Calculated properties

When a (001)-oriented surface of TlFeBr3 (Pnma, #62) (7.5 Å film) is calculated with GGA-PBEsol, the magnetic moment is 0.80 μB/atom.

When Mn3BeSe4 (P-43m, #215) is calculated with GGA-PBEsol (remark: not the ground state), the magnetic moment is 1.87 μB/atom.

When La2Mn2O3Se2 (I4/mmm, #139) is calculated with WC (remark: not the ground state), the magnetic moment is 0.98 μB/atom.

We ran HSE on a (100)-oriented surface of CoCu5Al (I4mm, #107) (5.2 Å film) (remark: doubtful: the cells may differ in a second way, such as a distortion that only some of them made, so their differences needn't come from the stated change) and found that its magnetic moment is 0.28 μB/atom.

When a (101)-oriented surface of Co3Si (I4/mcm, #140) (4.0 Å film) is calculated with GGA-PBEsol, the magnetic moment is 0.98 μB/atom.

When a nanosheet of TiCr3Te8 (R-3m, #166) (2 layers) is calculated with DFT-LDA, the magnetic moment is 0.61 μB/atom.

When a (10-11) film of SrZn2 (about 14 Å thick, with Eu for the outermost Sr) is calculated with GGA-PBEsol, the magnetic moment is 0.98 μB/atom.

We ran mTASK on cubic perovskite KUO3 and found that its magnetic moment is 0.20 μB/atom.

When a (001)-oriented surface of FePt3Ga (C2/c, #15) (6.6 Å film) is calculated with HSE, the magnetic moment is 0.80 μB/atom.

When a (110) slab of Sc2FePt (about 11 Å thick) is calculated with GGA-PBEsol, the magnetic moment is 0.20 μB/atom.

We ran GGA-PBEsol on MnPdTe4 (P2/m, #10) and found that its magnetic moment is 0.41 μB/atom.

We ran HSE12s on Co10InRh3Ni2 (Pm, #6) and found that its magnetic moment is 1.55 μB/atom.

When Ni4SnSiO8 (F-43m) is calculated with r²SCAN, the magnetic moment is 0.57 μB/atom.

We ran PBEsol+SOC on a (110)-oriented surface of HfMnIrRh (F-43m, #216) (4.4 Å film) and found that its magnetic moment is 1.04 μB/atom.

We ran r2SCAN+rVV10 on Ni7Cu3 (C2/m, #12) and found that its magnetic moment is 0.41 μB/atom. When Cu0.3Ni0.7 (alloy) is measured, the saturation moment per atom is 0.17 μB (150 K, 23.4 nm thick film, at 4.5 kOe, polarized neutron reflectometry).

We ran HSE on a (110)-oriented surface of ScTa4Fe5 (P4/mmm, #123) (8.6 Å film) and found that its magnetic moment is 0.50 μB/atom.

When GdNi4In (F-43m, #216) is calculated with HISS, the magnetic moment is 1.51 μB/atom. As measured, GdNi4In (F-43m) has a saturation moment per atom of 1.15 μB (powder, 2 K, SQUID magnetometry).

When a (110) slab of PdNi4 (about 8 Å thick ({210} on the underlying cubic axes), with Fe for the outermost Ni) is calculated with HSE, the magnetic moment is 1.29 μB/atom.

When a (10-10) slab of GdLa2O3 (about 9 Å thick (on the ordered crystal's own axes), with Lu for the outermost La) is calculated with r²SCAN, the magnetic moment is 1.23 μB/atom.

When a (100) slab of TaCoNi2 (about 7 Å thick, with Fe for the outermost Co) is calculated with r²SCAN, the magnetic moment is 0.43 μB/atom.

When a (11-20) slab of PtPdNi2 (about 8 Å thick, with Co for the outermost Pd) is calculated with r²SCAN, the magnetic moment is 0.75 μB/atom.

When CuGeO3 (P2_1/c, #14) is calculated with HISS, the magnetic moment is 0.20 μB/atom.

We ran GGA-PBEsol on Gd2Tl (P6_3/mmc, #194) and found that its magnetic moment is 5.01 μB/atom.

When a (10-11)-oriented surface of B35 FeGe (7.7 Å film) is calculated with HSE12s, the magnetic moment is 1.36 μB/atom.

We ran rVV10 on a nanosheet of MnCoSe2 (P-4m2, #115) (4 layers) (remark: doubtful) and found that its magnetic moment is 0.34 μB/atom.

When a (100)-oriented surface of YFeSi (P4/nmm, #129) (6.0 Å film) is calculated with r²SCAN, the magnetic moment is 0.72 μB/atom.

We ran GGA-PBEsol on a (100)-oriented surface of matlockite-type GdOCl (7.8 Å film) and found that its magnetic moment is 2.33 μB/atom.

When a (010)-oriented surface of MnAl2 (Fddd, #70) (5.9 Å film) is calculated with GGA-PBEsol, the magnetic moment is 0.73 μB/atom.

When a (100)-oriented surface of CuAl2-type FeGe2 (11.6 Å film) is calculated with r²SCAN, the magnetic moment is 0.59 μB/atom.

When a (110)-oriented surface of Ti2FeIr (P4/mmm, #123) (6.3 Å film) is calculated with GGA-PBEsol, the magnetic moment is 0.00 μB/atom.

We ran optB86b-vdW on a (0001)-oriented surface of Rh7Co2 (P-31m, #162) (12.8 Å film) (remark: not the ground state) and found that its magnetic moment is 0.63 μB/atom.

When a (110) film of MnFe2PdNi2 (about 7 Å thick (on the ordered crystal's own axes), with V for the outermost Mn) is calculated with r²SCAN, the magnetic moment is 1.81 μB/atom.